First-principles data

r²SCAN+rVV10 run on TiMoSe₃Te in P3m1 finished: atomic volume = 22.6 Å^3/atom
HSEsol run on Y₂Co₂Cu in Immm (remark: doubtful) finished: atomic volume = 18.4 Å^3/atom
MS0 run on Pt₂AuZn₃ in P4/mmm finished: atomic volume = 14.2 Å^3/atom
DFT-PBEsol run on Ti₅Rh in P4/mmm finished: atomic volume = 15.8 Å^3/atom
DFT-PBEsol run on Hg6MgS2Se5 in R3m finished: atomic volume = 27.4 Å^3/atom
MACE-MPA-0 (machine-learned potential) run on Sr₂Au₃Ge in R3̄m finished: atomic volume = 23.4 Å^3/atom
DFT (LDA) run on Mg₂SSe in P4̄m2, +1.2% uniaxial strain along [001] finished: atomic volume = 23.7 Å^3/atom
MACE-MPA-0 (machine-learned potential) run on ScHfC₂ in P6₃/mmc finished: atomic volume = 12.8 Å^3/atom
DFT-HSE06 run on Sr₂CdO₃ in Imm2, +2.4% biaxial strain in the (001) plane finished: atomic volume = 16.3 Å^3/atom
r²SCAN+rVV10+SOC run on Ga₂AlB₂Sb₅ in R3m finished: atomic volume = 24.3 Å^3/atom
PET-OMat-S+D3(BJ) (machine-learned potential) run on hafnon (hafnium(IV) silicate), +3% biaxial strain in the (001) plane finished: atomic volume = 11.3 Å^3/atom; vs experiment: unstrained HfSiO4 (I41/amd): volume = 10.73 Å³/atom (diffraction)
rigid-ion Morse (force field) run on Zn₄SiGeO₈ in F4̄3m finished: atomic volume = 9.7 Å^3/atom